TiAl (titanium aluminide) [P4/nmm, No. 129], +1% uniaxial strain along [110] by DFT-LDA => density of electronic states g(E) within roughly 0.2 eV on either side of the Fermi level 0.948 states/eV per atom
In2GaAlO6 (indium gallium aluminum oxide) [Cm, No. 8], +1.5% uniaxial strain along [010] by DFT-LDA (remark: doubtful) => hole effective mass (harmonic mean over directions) 2.165 m0
Ruddlesden-Popper Ba2ZrO4, -1.5% uniaxial strain along [110] by RPBE (remark: doubtful: it includes the strain energy of another functional's geometry) => elastic strain energy 3.651 meV per atom
ordered Hf0.25Ti0.75Si [Pmn21, No. 31], -1.5% biaxial strain in the (001) plane by GGA-PBE => calculated energy band gap 0.00 eV
RbAgF3 [Pm-3m], started as Pm-3m by GGA-PBE => density of electronic states g(E) within roughly 0.4 eV on either side of the Fermi level 0.301 states/eV per atom, Voigt–Reuss–Hill shear modulus 20.36 GPa, E_Hill 54.50 GPa, C11 94.43 GPa, C12 36.98 GPa, C44 16.13 GPa
As1 P1 Se8 Y2 [I-4m2, No. 119] by PW91 (remark: doubtful: it includes the strain energy of another functional's geometry) => formation energy per atom -0.71 eV/atom
Co4HfZrSi4 (cobalt hafnium zirconium silicide) [Cmmm, No. 65], -1.5% biaxial strain in the (001) plane by GGA-PBEsol => longest center-to-vertex distance in the Co coordination polyhedron 2.203 Å, (001) out-of-plane strain 0.987 %
Hf3V2N5 (hafnium vanadium nitride) [Immm, No. 71] by DFT-LDA (remark: doubtful) => magnetic moment per atom 0.00 Bohr magnetons per atom
Ca1 Hf1 O6 Sr1 Ti1 [Pmm2, No. 25] by GGA-PBEsol => B_0 133 GPa
VTaSi2 (vanadium tantalum silicide) [Cmmm, No. 65] by GGA-PBE => calculated energy band gap 0.00 eV
Li3Ge (lithium germanide) [Fm-3m, No. 225], on the lattice of In3Ge by PW91 (remark: doubtful) => density of electronic states g(E) within roughly 0.2 eV on either side of the Fermi level 0.518 states/eV per atom
ordered Sn0.25Si0.75 [P3m1, No. 156], -0.8% uniaxial strain along [11-20] by GFN1-xTB (tight binding) (remark: without LO-TO splitting) => highest-frequency Γ mode without LO–TO splitting 449 cm⁻¹
NbWTi2O8 (niobium tungsten titanium oxide) [P2/m, No. 10], -2% biaxial strain in the (010) plane by GGA-PBEsol => density of electronic states g(E) within roughly 0.4 eV on either side of the Fermi level 0.530 states/eV per atom, elastic strain energy 12.02 meV per atom, average in-plane stress (σ_xx + σ_yy)/2 (tensile > 0) -8.115 GPa
MgCoAu [Amm2], at 5 GPa by EAM (force field) (remark: doubtful: it relaxed to a cell whose proportions differ from the given one's by over 8%) => V/N 15.7 A^3/atom
ordered In0.5Ga0.5N [P3m1, No. 156], +3% biaxial strain in the (0001) plane by GFN1-xTB (tight binding) => V/N 15.6 A^3/atom
MgZnO2 [Pmn21], at 5 GPa by DFT-LDA => V/N 11.0 A^3/atom
Mn2 O1 S1 [P21/m, No. 11] by LDA+U => magnetic moment per atom 0.00 Bohr magnetons per atom
B27 titanium monosilicide by AM05 => V/N 14.5 A^3/atom
CaO (calcium oxide) by HSE06@PBE => calculated smallest valence-to-conduction band gap at the same k-point 6.042 eV [experiment: smallest direct gap 7.08 eV (assigned to Γ though others put the least direct gap at X, at an unstated temperature)]
rorisite (CaFCl) [P4/nmm], at 5 GPa by GGA-PBE => V/N 16.5 A^3/atom [experiment: CaFCl (P4/nmm) at ambient pressure: volume 17.23 Å³/atom (diffraction)]
Mn4GaAlO7 (manganese gallium aluminum oxide) [P63/mmc, No. 194] by PBE+U => lattice parameter a 3.293 Å, unit-cell parameter c 34.42 Å
Na2CO3 (sodium carbonate) [C2/m, No. 12], +3% biaxial strain in the (001) plane by r²SCAN => effective mass of electrons 0.61 m0
Pt4Ni4GeSi7 [Pm], -3.6% biaxial strain in the (001) plane by GGA-PBE => calculated energy band gap 0.00 eV
ordered Sn0.25Si0.75O2 [Immm, No. 71] by GGA-PBE (remark: without LO-TO splitting) => highest-frequency Γ mode without LO–TO splitting 886 cm⁻¹
Sc2In2AlN5 (scandium indium aluminum nitride) [R3m, No. 160] by LAK (remark: doubtful: it includes the strain energy of another functional's geometry) => formation energy per atom -1.00 eV/atom
S1 Sb1 Se1 [C2/m, No. 12] by PBEsol+D3(BJ) => calculated energy band gap 0.53 eV
SnGeSi2O8 [C2], +2.4% biaxial strain in the (100) plane by DFT-LDA (remark: doubtful: it relaxed to a cell whose proportions differ from the given one's by over 8%) => V/N 12.9 A^3/atom
Cs6CuAgO2 [P-6m2], -0.5% biaxial strain in the (0001) plane by r²SCAN => calculated energy band gap 1.71 eV
YTaO4 (yttrium tantalate) [Pmn21, No. 31] by r²SCAN => V/N 21.9 A^3/atom [experiment: YTaO4 (P2/c): volume 12.21 Å³/atom (diffraction)]
TaNb2N3 (tantalum niobium nitride) [P-3m1, No. 164] by GGA-PBEsol => density of electronic states g(E) within roughly 0.2 eV on either side of the Fermi level 0.417 states/eV per atom
Ge2 Sc2 Te5 [P-3m1, No. 164] by rev-vdW-DF2 => formation energy per atom -0.69 eV/atom
Ge4 Si3 Ta1 [P-43m, No. 215] by GGA-PBEsol => V/N 22.6 A^3/atom